DFT results

| Crystal | Space group | observed | Method | K_0 [GPa] |
|---|---|---|---|---|
| Zn₄B₆O₁₃ | I4̄3m | bulk modulus 196 GPa (from ultrasonic elastic constants) | DFT (r2SCAN) | 201 |
| Lu₂MgS₄ thiospinel | - | - | r2SCAN+rVV10 | 73 |
| Ca₃ZnO | Pm3̄m | - | DFT (r2SCAN) | 52 |
| Y₈GaAl₇O₂₄ | P1̄ | - | DFT (r2SCAN) | 209 |